Simulation summary

BaSrHf2O6 in I-42m, +2% biaxial strain in the (110) plane by PBE → average volume per atom 14.9 A^3/atom
double perovskite Ba2ScNbO6 in Fm-3m by rev-vdW-DF2 → average volume per atom 14.2 A^3/atom
PdAg2ZnAl4 in Amm2, -1.6% biaxial strain in the (010) plane by WC → average volume per atom 15.6 A^3/atom
Al1 C1 Ni3 in Pm-3m, under uniaxial strain of +3% in the [110] direction by PET-OMAD-S (machine-learned potential) → average volume per atom 10.5 A^3/atom
wurtzite indium phosphide by SevenNet-l3i5 (machine-learned potential) → average volume per atom 26.5 A^3/atom; vs experiment: InP (F-43m): volume = 25.27 Å³/atom (diffraction)
In1 N4 Sc2 Y1 in P2/m, (001)-plane biaxial strain: +1.5% by PBEsol → average volume per atom 12.5 A^3/atom
ScLuO3 in P3m1, -1% uniaxial strain along [1-100] by PET-OMat-S (machine-learned potential) → average volume per atom 12.0 A^3/atom
Hf1 O6 Sn1 Sr2 in I4/m by PBEsol → average volume per atom 13.4 A^3/atom
C4 Hf2 W1 Zr1 in C2/m, (100)-plane biaxial strain: -1% by PBE → average volume per atom 11.8 A^3/atom
N4 Pb1 Si2 in Pm, under an applied pressure of 10 GPa by PET-OMat-S (machine-learned potential) → average volume per atom 11.7 A^3/atom
bismuth antimonide in R3m by PBE → average volume per atom 34.4 A^3/atom
1T-titanium diselenide in P-3m1 by LDA → average volume per atom 19.8 A^3/atom; vs experiment: volume = 21.80 Å³/atom (diffraction)
SnGeO4 in Cmmm, -1% biaxial strain in the (001) plane by LDA → average volume per atom 10.2 A^3/atom
Al2 In1 Sb3 in P3m1, under an applied pressure of 1.5 GPa by PBEsol → average volume per atom 30.2 A^3/atom
Al1 Cu2 O4 Sc1 in C2/m by PBE → average volume per atom 11.7 A^3/atom
Cd3 Hg2 S3 Se2 in R3m, (0001)-plane biaxial strain: -0.5% by r2SCAN → average volume per atom 26.9 A^3/atom